When ZrVCSn (P3m1) is calculated with DFT-PBEsol, the mean atomic volume is 18.7 Å³/atom.

We ran DFT-PBEsol on Pt4Ge3Si3 (Pm) (+6.75% shear strain between [100] and [001]) and found that its density of states within about 0.4 eV of the Fermi energy is 0.262 states/eV per atom, its total energy per atom referenced to zero strain is 23.05 meV atom⁻¹ and its σ_shear is 6.441 GPa.

We ran DFT-PBE on Ta4Pb3Ba3S16 (C2/m) (remark: doubtful: it includes the strain energy of another functional's geometry) and found that its formation energy from the elements is -1.07 eV per atom.

When α-AlLiO2 is calculated with rigid-ion Morse (force field), the mean atomic volume is 7.9 Å³/atom. In the lab, AlLiO2 (P41212) shows a volume of 10.52 Å³/atom (diffraction).

When a 2D slab of MoWS4 (-0.75% biaxial strain in its plane) is calculated with HSEsol, the electron affinity is 3.76 eV.

We ran PBE+U on FeNiLiF6 (P321) and found that its maximum spin magnetic moment on a single atom is 4.420 μB.

When Ga5P3As2 (R3m) is calculated with MACE-MPA-0 (machine-learned potential), the incompressibility is 76 GPa.

When FeSi-type RuSi (P213) (+1.5% biaxial strain in the (001) plane) is calculated with DFT-PBEsol (remark: without LO-TO splitting), the highest optical phonon frequency at Γ is 441 1/cm.